MACE-MPA-0+D3(BJ) (machine-learned potential) run on In1 N4 Sc1 Y2 in Pmmm finished: bulk modulus K = 175 GPa
PBEsol run on Ag1 Ba2 Ca1 Sr1 in P4/mmm finished: bulk modulus K = 17 GPa
PBEsol run on Pb3Si5Ge8 in R3m finished: bulk modulus K = 58 GPa
PET-MAD-S 1.6+D3(BJ) (machine-learned potential) run on Cd1 Mg3 Se6 Zn2 in P3m1 finished: bulk modulus K = 53 GPa
PET-OMat-S (machine-learned potential) run on LaIr3Ni2 in P6/mmm finished: bulk modulus K = 195 GPa
PBEsol run on Pb2CrSbO6 in C2/m finished: bulk modulus K = 167 GPa
PET-OMat-S (machine-learned potential) run on Co5 Fe1 Te6 in R3̄ finished: bulk modulus K = 95 GPa
SevenNet-0 (machine-learned potential) run on In1 Sb1 Sn1 in P3m1 finished: bulk modulus K = 24 GPa
rVV10 run on Bi2 S2 Te1 in C2/m (remark: doubtful: it relaxed to a cell whose proportions differ from the given one's by over 8%) finished: bulk modulus K = 37 GPa
LDA run on Al4 As1 P1 Sb2 in P4̄m2 finished: bulk modulus K = 67 GPa
SevenNet-0 (machine-learned potential) run on RuNiRh in I4mm finished: bulk modulus K = 248 GPa
PET-OMAD-S (machine-learned potential) run on Se2 Si1 in Cc finished: bulk modulus K = 19 GPa
PBEsol run on Hg1 Mg1 S2 in Cm finished: bulk modulus K = 58 GPa
r²SCAN run on Ba1 P1 Pd1 in P6₃/mmc finished: bulk modulus K = 73 GPa
PBEsol run on Rh5 Sn3 in Cmmm finished: bulk modulus K = 199 GPa
PBEsol run on Ge5 N8 Zr1 in R3̄m finished: bulk modulus K = 210 GPa
PBEsol run on KAgSnCl6 in P312 finished: bulk modulus K = 15 GPa
rVV10 run on Se3 Si2 in R3̄m finished: bulk modulus K = 41 GPa
PET-MAD-S 1.6+D3(BJ) (machine-learned potential) run on Ga4 S3 Te1 in P3m1 finished: bulk modulus K = 35 GPa
optB88-vdW run on Hf3 Se1 Te2 in R32 finished: bulk modulus K = 107 GPa
PBEsol run on Mo1 N1 Nb1 in Pmn2₁ finished: bulk modulus K = 294 GPa
PET-OMAD-S (machine-learned potential) run on Ag10 Hf1 Zr1 in I4/mmm finished: bulk modulus K = 108 GPa
r²SCAN run on C1 Gd1 Sn1 in P4/nmm finished: bulk modulus K = 39 GPa
PET-OMat-S (machine-learned potential) run on B1 Ni2 in P6₃/mmc finished: bulk modulus K = 196 GPa; vs observed: B1 Ni2 (I4/mcm): bulk modulus = 236.8 GPa (powder, high-pressure X-ray diffraction)
MACE-MPA-0+D3(BJ) (machine-learned potential) run on O6 Sr2 Ti1 Zr1 in C2/m finished: bulk modulus K = 165 GPa
rVV10 run on Al1 Ga1 S3 in Cmc2₁ finished: bulk modulus K = 45 GPa
HSE06 run on Ag3 Mg1 Pd2 in P6/mmm finished: bulk modulus K = 91 GPa
LDA run on CdGa2GeAs4 in I-42m finished: bulk modulus K = 68 GPa
HSE06 run on Pd2 Ru1 Sc3 in P4/mmm finished: bulk modulus K = 128 GPa
r2SCAN+rVV10 run on Pb3Zn3Te5Se in Cm finished: bulk modulus K = 24 GPa
PBEsol run on Lu1 N2 V1 in P6₃/mmc finished: bulk modulus K = 254 GPa
PBEsol run on Al3 Pd1 Rh2 in P4/mmm finished: bulk modulus K = 196 GPa